First-principles data

| crystal | symmetry | system | functional | remark | result | experiment |
|---|---|---|---|---|---|---|
| Ge6SSeTe4 | Pm | - | vdW-DF2 | doubtful: it relaxed to a cell whose proportions differ from the given one's by over 8% | calculated largest eigenvalue gap in the neighborhood of the Fermi level 0.662 eV; calculated energy separation between the highest filled and lowest empty states 0.662 eV | - |
| Al2Ga3CuO8 | Imm2 | S-for-O substitution (SO) (next to 2 Al and 2 Ga), on 1 of 16 sublattice sites | HISS | - | calculated largest eigenvalue gap in the neighborhood of the Fermi level 2.211 eV; calculated energy separation between the highest filled and lowest empty states 2.211 eV | - |
| Cs4FeO3 | P-1 | neutral O interstitial, 32-atom cell | hybrid DFT (HSE06) | doubtful | calculated largest eigenvalue gap in the neighborhood of the Fermi level 1.636 eV | - |
| MnCs2F5 | P4/mmm | Zn-for-Mn substitution (ZnMn), on 1 of 4 sublattice sites | r2SCAN50 | not the ground state | calculated largest eigenvalue gap in the neighborhood of the Fermi level 7.449 eV; calculated energy separation between the highest filled and lowest empty states 7.449 eV; net spin magnetic moment per cell 11 μB; maximum local spin moment 3.516 μB | - |
| Pd2Te2SeS | P21 | neutral S on the Te site (STe) (site 1 of 2), 24 atoms per supercell | hybrid DFT (HSE06) | - | calculated largest eigenvalue gap in the neighborhood of the Fermi level 0.630 eV; calculated energy separation between the highest filled and lowest empty states 0.630 eV | - |
| Li2TeI6 | - | sheet | HISS | - | calculated largest eigenvalue gap in the neighborhood of the Fermi level 3.046 eV; calculated energy separation between the highest filled and lowest empty states 3.046 eV | - |
| Al2InSc3N6 | C2/m | neutral In on the Sc site (InSc) (site 2 of 2), 36 atoms per supercell | DFT (r2SCAN) | - | calculated largest eigenvalue gap in the neighborhood of the Fermi level 1.780 eV; calculated energy separation between the highest filled and lowest empty states 1.780 eV | - |
| In8TeS2Se5 | P3m1 | P-for-S substitution (PS) (site 1 of 2), on 1 of 6 sublattice sites | CAM-B3LYP | doubtful | calculated largest eigenvalue gap in the neighborhood of the Fermi level 2.322 eV; net spin magnetic moment per cell 1 μB; maximum local spin moment 0.412 μB | - |
| In2AgPo3At | P1 | S-for-At substitution (SAt), on 1 of 4 sublattice sites | hybrid DFT (HSE06) | - | calculated largest eigenvalue gap in the neighborhood of the Fermi level 0.533 eV; calculated energy separation between the highest filled and lowest empty states 0.000 eV | - |
| Al3Ga4P3As4 | Cm | - | DFT (LDA) | - | calculated largest eigenvalue gap in the neighborhood of the Fermi level 1.260 eV; calculated energy separation between the highest filled and lowest empty states 1.260 eV | - |
| YIn6GaN8 | P-42m | - | optB88-vdW | - | calculated largest eigenvalue gap in the neighborhood of the Fermi level 0.552 eV; calculated energy separation between the highest filled and lowest empty states 0.552 eV | - |
| GeSi5 | Cc | P substituting for Si (site 3 of 5), 1 in 60 | GFN1-xTB (tight binding) | - | calculated largest eigenvalue gap in the neighborhood of the Fermi level 0.445 eV; calculated energy separation between the highest filled and lowest empty states 0.000 eV | - |
| ferroelectric TaLiO3 | R3c | S-for-O substitution (SO), on 1 of 24 sublattice sites | hybrid DFT (HSE06) | - | calculated largest eigenvalue gap in the neighborhood of the Fermi level 3.628 eV; calculated energy separation between the highest filled and lowest empty states 3.628 eV | undoped TaLiO3 (R3c): band gap 4.7 eV |
| Au3NiKC6N6 | P312 | Ge-for-C substitution (GeC), on 1 of 12 sublattice sites | DD-RSH-CAM | - | calculated largest eigenvalue gap in the neighborhood of the Fermi level 3.955 eV; calculated energy separation between the highest filled and lowest empty states 3.955 eV; net spin magnetic moment per cell 4 μB; maximum local spin moment 1.869 μB | - |
| MgCsBr3 | P63/mmc | neutral Cs vacancy defect (VCs), 30 atoms per supercell | hybrid DFT (HSE06) | - | calculated largest eigenvalue gap in the neighborhood of the Fermi level 5.386 eV; calculated energy separation between the highest filled and lowest empty states 0.000 eV | - |
| NbAlBa2O6 | P4/mmm | - | HSEsol | - | calculated largest eigenvalue gap in the neighborhood of the Fermi level 1.576 eV; calculated energy separation between the highest filled and lowest empty states 1.576 eV | - |
| SrPb2SnTe4 | P4/mmm | - | DFT (PBEsol) | - | calculated largest eigenvalue gap in the neighborhood of the Fermi level 0.591 eV; calculated energy separation between the highest filled and lowest empty states 0.591 eV | - |
| cubic MgO2 | - | Ca-for-Mg substitution (CaMg), on 1 of 16 sublattice sites | DFT (r2SCAN) | - | calculated largest eigenvalue gap in the neighborhood of the Fermi level 4.589 eV; calculated energy separation between the highest filled and lowest empty states 4.589 eV | MgO2 (Pa-3): optical gap 4.41 eV (nanostructure, UV-Vis absorption) |
| BaTeS3 | Pnma | - | RS-DDH | - | calculated largest eigenvalue gap in the neighborhood of the Fermi level 3.078 eV; calculated energy separation between the highest filled and lowest empty states 3.078 eV | - |
| AgSeF5 | Cc | - | PBEsol+D3(BJ) | - | calculated largest eigenvalue gap in the neighborhood of the Fermi level 3.021 eV; calculated energy separation between the highest filled and lowest empty states 3.021 eV | - |
| KSe | P-62m | - | hybrid DFT (HSE06) | - | calculated largest eigenvalue gap in the neighborhood of the Fermi level 1.698 eV; calculated energy separation between the highest filled and lowest empty states 1.698 eV | - |
| Mg26MnSe27 | F-43m | - | DFT (PBEsol) | - | calculated largest eigenvalue gap in the neighborhood of the Fermi level 1.929 eV; calculated energy separation between the highest filled and lowest empty states 1.929 eV | - |
| CuScBaTe3 | P21/m | Sb-for-Te substitution (SbTe) (next to 3 Sc), on 1 of 18 sublattice sites | r2SCAN+D3(BJ) | - | calculated largest eigenvalue gap in the neighborhood of the Fermi level 0.343 eV; calculated energy separation between the highest filled and lowest empty states 0.000 eV | - |
| GaZn2AgSe4 | Pm | Cd-for-Ga substitution (CdGa), on 1 of 4 sublattice sites | hybrid DFT (HSE06) | - | calculated largest eigenvalue gap in the neighborhood of the Fermi level 0.730 eV; calculated energy separation between the highest filled and lowest empty states 0.000 eV | - |